compound  space group  system  theory  remark  result  experiment
NbNi₁₂In₃  P4/mmm  -  DFT (PBE)  -  net moment 0.07 μB per atom  -
AgAl₅Se₈  F-43m  -3% (001) biaxial strain  DFT (PBE)  -  density 4.300 g/cm³; mean distance to the nearest neighbour 2.476 Å; shortest distance from Se to its first shell of neighbours 2.449 Å; longest distance from Se to its first shell of neighbours 3.458 Å; strain normal to the (001) plane 14.13 %  -
aluminum niobate  P-4m2  -  DFT (PBE)  doubtful: it includes the strain energy of another functional's geometry  energy of formation -2.61 eV per atom  -
Pt₂Co₂SiTi₃  Pm  -  DFT (PBEsol)  -  volume 13.8 Å³ per atom  -
SrBiO₂I  Cmcm  +1% (010) biaxial strain  DFT (PBEsol)  -  longest distance from I to its first shell of neighbours 4.475 Å; strain normal to the (010) plane -1.010 %  -
PtNiGe2  Pmn21  +1% uniaxial strain along [001]  PET-OMat-S (machine-learned potential)  -  volume 15.5 Å³ per atom  -
Cd₃MnSe₄  Pmm2  -  DFT (r2SCAN)  -  volume 27.9 Å³ per atom  -
HfMo₅CN₅  P3m1  -3% (11-20) biaxial strain  DFT (PBEsol)  -  density of states within about 0.4 eV of the Fermi level 0.385 states/eV per atom; energy relative to the unstrained cell 44.61 meV/atom; mean in-plane stress, positive in tension -24.02 GPa  -
silver niobate  Cmcm  -0.5% [001] uniaxial strain  DFT (PBEsol)  -  energy relative to the unstrained cell 0.341 meV/atom; uniaxial stress, positive in tension -1.515 GPa  -
CuGaAl  F-43m  -  DFT (PBE)  -  volume 16.3 Å³ per atom  -
V₂Ni₁₂P₇  P-6  -  DFT (PBE)  -  net moment 0.00 μB per atom  -
1T-tin diselenide  P-3m1  -  PBE+rVV10L  -  volume 26.7 Å³ per atom  volume 25.74 Å³/atom (diffraction)
HfZr₂TiO₈  Pm  -  GW (G0W0 from PBE)  -  calculated band gap 5.57 eV  -
Nb₂S₃Se  P-6m2  P3m1 configuration, 15% heteroatomic pairs  vdW-DF-C09  doubtful: it includes the strain energy of another functional's geometry  energy of formation -1.23 eV per atom  -
B1 titanium carbide  -  -  DFT (r2SCAN)  -  volume 10.2 Å³ per atom  volume 10.13 Å³/atom (diffraction)
Ge₃Si₇  Cm  -1.2% [100] uniaxial strain  PET-OMAD-S (machine-learned potential)  -  energy relative to the unstrained cell 1.201 meV/atom; uniaxial stress, positive in tension -1.571 GPa  -
Co4Al3Si  R3  -  DFT (LDA)  -  net moment 0.18 μB per atom  -
Ti₈Al₂C₃N₃  P3m1  -  DFT (PBE)  -  lattice constant a 3.041 Å; lattice constant c 23.50 Å; density 4.544 g/cm³; mean distance to the nearest neighbour 2.200 Å  -
lithium oxychloride  Pm-3m  -  hybrid DFT (HSE06)  -  calculated smallest direct gap 6.460 eV  -
Sb₂Sn₂O₇  Fd-3m  -  DFT (PBEsol)  without LO-TO splitting  top optical phonon 703 cm⁻¹  -
tungsten disulfide  -  freestanding sheet  HSE06@PBE  -  electron affinity 3.39 eV  -
HfWGe2Si2  C2  -  DFT (PBE)  -  energy of formation -0.20 eV per atom  -
Cu₂AlGaO₄  P-3m1  -  DFT (PBE)  -  volume 10.8 Å³ per atom  -
CaZrSb₂  R-3m  -  DFT (PBE)  -  density of states within about 0.2 eV of the Fermi level 0.249 states/eV per atom; mean Fermi velocity 5.818 10⁵ m/s  -
zirconium nitride bromide  -  freestanding sheet, biaxial in-plane strain ε = +2%  DFT (PBEsol)  -  ionization potential 6.47 eV  -
MgZn2O3  Cm  +0.8% biaxial strain in the (001) plane  PET-OMat-S (machine-learned potential)  -  volume 12.4 Å³ per atom  -
Ga₃AlN₄  P3m1  -1.5% [0001] uniaxial strain  GW (G0W0 from PBE)  -  calculated band gap 3.41 eV  Al0.25Ga0.75N (alloy, amorphous): optical gap 4.1 eV (film, from transmission cutoff near 300 nm, UV-visible transmission)
InVO₂S₂  Cmmm  at the lattice parameters of InTaO₂S₂  AM05  -  density of states within about 0.2 eV of the Fermi level 0.442 states/eV per atom  -
TiNbO4  P-4m2  at 7.5 GPa  PET-OMat-S (machine-learned potential)  -  volume 10.1 Å³ per atom  -
La2RuScO6  P4/mmm  -  PET-OMat-S (machine-learned potential)  -  lowest optical phonon at the zone centre (negative if imaginary) -131.6 cm⁻¹  -
L12 Fe₃Ga  Pm-3m  -  DFT (PBE)  -  volume 12.2 Å³ per atom  volume 12.45 Å³/atom (diffraction)
Sn₅SeTe₄  I4/mmm  -  PET-OMAD-S (machine-learned potential)  -  bulk modulus 46 GPa  -